Computed values

Formula  Symmetry  Case  Method  Remark  Computed band gap [eV]  experimental value
Sc2HfAlN  P4/mmm  -  LDA+SOC  -  0.00  -
W3Cr5  P4/mmm  in the unit cell of V3Cr5  LAK  -  0.00  -
PdAu2Zn2  R-3m  (0001) biaxial strain, ε = -1.5%  HLE17  -  0.00  -
SnPbHgO2Cl2  Cm  -  r2SCAN meta-GGA  -  2.28  -
TiPtCu2  Cmcm  -  LAK  -  0.00  -
Tl2HgSiSe4  I-42m  at 0.5 gigapascals  HISS+SOC  -  1.33  -
Ti3Sn  Pm-3m  -  HSE06 hybrid DFT  -  0.00  -
AgGaSe2  P-4m2  -  WC  -  0.00  AgGaSe2 (chalcopyrite, I-42d): band gap = 1.8 eV (298 K, direct)
MoBr3  C2/m  -  LC-ωPBE  -  8.84  -
SrCaTe2  R3m  -  HSE06 hybrid DFT  -  2.53  -
CsTlIn2I4  P2/m  +1% [010] uniaxial strain  GGA-PBEsol  -  1.71  -
Ag2Al2SeS3  C2  -  SCAN  -  2.22  -
Ga4NP2As  Cm  (001) biaxial strain, ε = +2.4%  HSE06 hybrid DFT  -  0.49  -
SiO2  C2221  +4.5% axial strain along [001] at fixed cross-section  optB88-vdW  doubtful: the cell's symmetry or starting geometry may have kept it from a lower structure  5.36  unstrained SiO2 (quartz, P3121): band gap = 9.0 eV (approximate)
tetradymite-type Bi2Te2Se  R-3m  +5.4% shear strain between [11-20] and [1-100]  HSE06+D3(BJ)  -  0.22  unstrained Bi2Te2Se (R-3m): band gap = 0.29 eV (maximum of Bi2Te3-Bi2Se3 solid solutions, near this composition)
TeSe2  C2  -1% [010] uniaxial strain  r2SCAN+D3(BJ)  -  0.81  -
CaCdCu4O6  Pmm2  -  optB88-vdW  -  0.00  -
ScIn2N3  P-3m1  -  PBEsol0  -  2.85  -
SrMgS2O8  P-3m1  in the unit cell of CaMgS2O8  DD-r2SCANH  -  10.59  -
Ta2CSi  Pmn21  -  BLYP  -  0.00  -
Ti3Au  P4/mmm  -  PBEsol+DMFT  -  0.00  Ti3Au (A15, Pm-3n): band gap = 0 eV (a metal, no gap)
LuVN2  P63/mmc  -  HSE06 hybrid DFT  -  0.26  -
Cd2LaZn3  P6/mmm  on the lattice of Mg2LaZn3  HSE06 hybrid DFT  -  0.00  -
Li4AuI2Cl  P2/m  -  HISS  -  2.14  -
Cd2HgBe2Se5  R3m  on the lattice of Cd2HgBe2S5  HSE06 hybrid DFT  -  1.67  -
WNb2  P-1  in the unit cell of WMo2  HISS  -  0.00  -
CsAuS2  P4/mbm  in the unit cell of RbAuS2  r2SCAN meta-GGA  -  1.13  -
LaAl3  R-3m  -  HSE06 hybrid DFT  -  0.00  -
MgHg3S2Te2  Pm  (001) biaxial strain, ε = -0.8%  HSE06 hybrid DFT  -  0.39  -
N  Cmcm  +3% uniaxial strain along [010]  HSE06+D3  -  9.62  N2 (Pa-3): optical gap = 8.5 eV (film, 6 K, VUV absorption)
Na2SnGeBr6  R3  -  HSE06 hybrid DFT  doubtful: the cell's symmetry or starting geometry may have kept it from a lower structure  2.32  -
YIn4N5  I-4m2  -  HISS  -  1.64  -